Calculated properties

Within GGA-PBEsol, a (100)-oriented YCuAsP surface in P4/nmm, No. 129 (slab thickness = 3.8 Å) is found to have a mean density of states in a window of roughly ±0.2 eV centred on E$_{F}$ of 0.356 states/eV per atom. Within GGA-PBEsol, a (11$\bar{2}$0)-oriented ordered Sc$_{0.5}$In$_{0.5}$N surface in R$\bar{3}$m, No. 166 (slab thickness = 4.9 Å) is found to have a mean nearest-neighbor separation of 2.187 angstrom, a z$_{max}$ − z$_{min}$ of the slab's atomic positions of 3.278 angstrom and a shortest interatomic contact of 2.089 angstrom. Within revTPSS, a neutral palladium-on-lithium antisite (Pd$_\text{Li}$) in Li$_{2}$PdH$_{4}$ in I4/mmm, No. 139 (28-atom supercell, referenced to the pure elements) (remark: doubtful: it includes the strain energy of another functional's geometry) is found to have a defect formation energy of 2.64 eV. Within GGA-PBE, a (11$\bar{2}$0)-oriented ordered Mg$_{0.5}$Zn$_{0.5}$Se surface in P3m1, No. 156 (slab thickness = 10.2 Å) is found to have a theoretical E$_{g}$ (direct) of 2.344 eV. a (11$\bar{2}$0)-oriented CuPt-ordered Al$_{0.5}$Ga$_{0.5}$As surface (slab thickness = 6.0 Å) was studied in GGA-PBE (remark: doubtful: it includes the strain energy of another functional's geometry), where its surface formation energy equals 0.68 J m-2. Niobium substituting for titanium (Nb$_\text{Ti}$) in Ta$_{2}$TiMoC$_{2}$ in P3m1, No. 156 (sublattice concentration 1/4) was studied in r2SCAN meta-GGA, where its mean density of states in a window of roughly ±0.4 eV centred on E$_{F}$ equals 0.417 states/eV per atom. Within DFT-LDA, a neutral Zn vacancy in ZnSnO3 in R32 (40-atom cell, from the pure elements) (remark: doubtful: it includes the strain energy of another functional's geometry) is found to have a defect formation energy of 6.05 eV. Within PBE+D3(BJ), a sheet of AgF2 in P21/c (2 layers) is found to have a cleavage energy of 0.57 J m-2. a (100)-oriented Al$_{2}$Cu surface in C2/m, No. 12 (slab thickness = 4.0 Å) was studied in DFT-LDA (remark: doubtful: it includes the strain energy of another functional's geometry), where its surface formation energy equals 1.41 J m-2. A neutral tantalum-on-aluminum antisite (Ta$_\text{Al}$) (site 2 of 5) in TaWAl$_{10}$ in P312, No. 149 (36 atoms per supercell) was studied in GGA-PBEsol, where its mean density of states in a window of roughly ±0.4 eV centred on E$_{F}$ equals 0.253 states/eV per atom. Within PET-OMat-S (machine-learned potential), a (010)-oriented AuAlS$_{3}$ surface in Cc, No. 9 (slab thickness = 16.9 Å) is found to have a surface formation energy of 0.09 J m-2. Within r²SCAN+D3(BJ), Zn substituting for Sb in a sheet of BiSbSeTe2 (25% Zn) (remark: doubtful: the moment doesn't fit the electron count, so bands are partly filled on this k-mesh) is found to have a total magnetic moment per cell of 0.786 μ_B and a maximum spin magnetic moment on a single atom of 0.058 μ_B. Within GGA-PBEsol, a (010)-oriented NaCdSb surface in Pnma, No. 62 (slab thickness = 9.4 Å) is found to have an ionization potential (IP) of 3.76 eV. A neutral selenium-site vacancy (V$_\text{Se}$) in WSSe in P$\bar{3}$m1, No. 164 (24-atom supercell, referenced to the pure elements) was studied in DFT-LDA (remark: doubtful: it includes the strain energy of another functional's geometry), where its defect formation energy equals 3.08 eV. A neutral silver interstitial (Ag$_\text{i}$) in LaAg$_{2}$ in Fd$\bar{3}$m, No. 227 (supercell of 24 atoms, under silver-rich conditions) was studied in GGA-PBEsol, where its defect formation energy equals 1.24 eV. InAl$_{2}$ in P$\bar{3}$m1, No. 164 was studied in GGA-PBEsol, where its mean density of states in a window of roughly ±0.2 eV centred on E$_{F}$ equals 0.425 states/eV per atom. A neutral tellurium interstitial (Te$_\text{i}$) in In$_{3}$Te$_{4}$ in R$\bar{3}$m, No. 166 (28 atoms per supercell) was studied in PBE+D3(BJ), where its mean density of states in a window of roughly ±0.4 eV centred on E$_{F}$ equals 0.337 states/eV per atom. Within r²SCAN+rVV10, rock-salt lead sulphide is found to have a volume of 26.1 Å³ per atom. Experimentally, it has a volume of 25.98 Å³/atom (200 K, diffraction). Within revTPSS, selenium substituting for sulfur (Se$_\text{S}$) (3-fold site) in Mo$_{6}$SnS$_{8}$ in R$\bar{3}$, No. 148 (with 12.5% selenium) (remark: doubtful) is found to have a mean density of states in a window of roughly ±0.4 eV centred on E$_{F}$ of 0.467 states/eV per atom. Within GGA-PBE, Hf$_{3}$WO$_{8}$ in P1, No. 1 (remark: doubtful: the cell and its end members may not have kept one structure) is found to have a HfO$_{2}$–WO$_{2}$ mixing energy (P21/c endmembers as reference) of 72.82 meV/atom. Within GGA-PBE, NbW$_{2}$Mo$_{3}$ in Cmm2, No. 35 is found to have a volume of 16.3 Å³ per atom. Within rev-vdW-DF2, a (110)-oriented V$_{2}$MnCo surface in P4/mmm, No. 123 (slab thickness = 8.1 Å) (remark: doubtful: it includes the strain energy of another functional's geometry) is found to have a surface formation energy of 2.73 J m-2. Within GGA-PBE, ordered Hf$_{0.5}$Zr$_{0.5}$Se$_{2}$ in P2$_{1}$/m, No. 11 is found to have a ΔE$_{f}$ of -1.26 eV atom⁻¹. Within rSCAN, a neutral Zr-on-Ta antisite in ZrTaC2 in R-3m (28-atom cell, from the pure elements) (remark: doubtful: it includes the strain energy of another functional's geometry) is found to have a defect formation energy of -0.49 eV.